DFT results

Calculations on lithium calcium aluminum fluoride [P3̄1c, trigonal] with HSEsol yield an isotropic shear modulus of 39.5 GPa, an isotropic Young's modulus of 101 GPa, an isotropic Poisson's ratio of 0.274, an elastic constant C11 of 124 GPa, an elastic constant C12 of 45.0 GPa and an elastic constant C13 of 54.4 GPa. Experimentally, LiCaAlF6 (P-31c) has a Young's modulus of 96 GPa (trigonal, 300 K).
Calculations on CuNb₃O₈ [P2₁/c, monoclinic] with r²SCAN+D4 yield a formation energy of -2.6 eV/atom.
Calculations on tetragonal Mn2Sb [P4/nmm] with vdW-DF3-opt2 yield a net magnetic moment of 0.5 μB/atom. Experiment gives it a saturation moment per atom of 0.627 μB (tetragonal).
Calculations on CsYZnSe3 [Cmcm] with DFT (PBE) yield a lattice constant a of 4.182 Å, a lattice constant b of 16.276 Å and a lattice constant c of 11.016 Å. Experiment gives it a = 4.141, b = 15.815, c = 10.928 Å (153 K, diffraction, on the paper's own axes).
With DFT-LDA, we obtain for MgZn2-type ScFe₂ a lattice constant a of 4.745 Å and a lattice constant c of 7.792 Å. Experiment gives it a = 4.953, c = 8.093 Å (C14 MgZn2 type, polycrystal, X-ray diffraction).
With r²SCAN+D4, we obtain for alpha-lithium oxide a bulk modulus of 88 GPa. When Li2O (Fm-3m) is measured, the bulk modulus is 75 GPa (antifluorite (alpha), powder XRD under pressure).
With AM05, we obtain for CsHoZnTe3 [Cmcm] a lattice constant a of 4.353 Å, a lattice constant b of 17.200 Å and a lattice constant c of 11.508 Å. In the lab, CsHoZnTe3 (Cmcm) shows a = 4.376, b = 16.721, c = 11.582 Å (153 K, X-ray diffraction, on the paper's own axes).
Calculations on pyrochlore ytterbium titanate with PBE+D3 yield a spin moment of Yb of 0.78 μB. As measured, it has an ordered moment of 0.87 μB (for Yb, neutron powder diffraction).
With LAK, we obtain for Gd₃Ga₅O₁₂ garnet (r²SCAN-relaxed geometry) a theoretical band gap of 4.3 eV. Experimentally, Gd3Ga5O12 (Ia-3d) has a band gap of 5.66 eV (single crystal, spectroscopic ellipsometry and transmittance).
With DFT (PBEsol), we obtain for beta-cadmium diphosphide a theoretical least direct gap of 1.52 eV. Experimentally, it has a band gap of 2.06 eV (single crystal, 300 K).
With revPBE+D3, we obtain for B1 cerium nitride a lattice constant a of 4.998 Å. As measured, CeN (Fm-3m) has a = 5.02 Å (NaCl type).
With r²SCAN0, we obtain for xenotime yttrium phosphate a volume of 12 Å³/atom. As measured, YPO4 (I41/amd) has a volume of 11.87 Å³/atom (diffraction).